Pb<sub>3</sub>S<sub>4</sub>Se<sub>2</sub>Sn<sub>3</sub> [P3m1], uniaxially strained by +2% along [0001], zero transverse strain | DFT-LDA | E<sub>strained</sub> − E<sub>unstrained</sub>: 2.259 meV/atom | σ (uniaxial, tension positive): 1.355 GPa
intermetallic ScZr<sub>2</sub>Zn [I-4m2] | DFT-LDA | volume: 19 Å³/atom
ordered Fe<sub>3</sub>Al<sub>0.5</sub>Ga<sub>0.5</sub>Si<sub>2</sub> [I4/mmm] | HSE06 hybrid DFT (remark: without LO-TO splitting) | highest optical phonon frequency at Γ: 480 cm⁻¹
intermetallic NiAuCu<sub>2</sub> [R3m] | DFT (PBEsol) (remark: doubtful) | magnetization M: 0.1 μB per atom
RbPbTlBr6 [P312], +0.75% biaxial strain in the (11-20) plane | DD-r²SCANH | computed bandgap: 3.3 eV
intermetallic NbRuPtAl [I-4m2] | SevenNet-l3i5 (machine-learned potential) | ΔH<sub>f</sub>: -0.7 eV/atom
Mg3ZnCd [Imm2] | HSEsol | lowest Γ-point phonon frequency excluding acoustic modes (imaginary reported as negative): 52.27 cm⁻¹
BaInSb (barium indium antimonide) [Cmc2<sub>1</sub>] | DFT (PBEsol) (remark: doubtful) | average high-frequency dielectric constant: 15.65 | long-wavelength index of refraction (isotropic average): 3.956
AsBiMg<sub>2</sub>Sb<sub>2</sub>Sr<sub>4</sub> [Pm] | DFT (PBEsol) (remark: without LO-TO splitting) | highest optical phonon frequency at Γ: 274 cm⁻¹
ordered Sn<sub>0.25</sub>Si<sub>0.25</sub>Ge<sub>0.5</sub> [P3m1], +4.5% [1-100] uniaxial strain | GFN1-xTB (tight binding) | volume: 26 Å³/atom
AgPN<sub>2</sub> [I-42d] | r2SCAN meta-GGA | conduction-band effective mass: 0.48 m0
MgLi<sub>2</sub>SnTe<sub>4</sub> (magnesium lithium tin telluride) [I-4], under an applied pressure of 2 GPa | PET-OMAD-S (machine-learned potential) | volume: 30 Å³/atom
AgAl<sub>2</sub>C<sub>2</sub>Cl<sub>8</sub>CuO<sub>2</sub> [P1], +0.75% [010] uniaxial strain | r²SCAN+D3(BJ) (remark: without LO-TO splitting) | highest optical phonon frequency at Γ: 2201 cm⁻¹
PdGaIn4 [P4/mmm] | r2SCAN meta-GGA | electrical resistivity at 300 K: 11 μΩ·cm
zinc-blende HgSe [F-43m], -1.5% uniaxial strain along [111], other dimensions held | MACE-MPA-0 (machine-learned potential) (remark: without LO-TO splitting) | highest optical phonon frequency at Γ: 109 cm⁻¹ [measured: unstrained HgSe (F-43m): highest zone-centre phonon 133 cm⁻¹ (90 K, Raman scattering)]
intermetallic Pd<sub>7</sub>Cu [Fm-3m] | r2SCAN meta-GGA | lowest Γ-point phonon frequency excluding acoustic modes (imaginary reported as negative): 92.32 cm⁻¹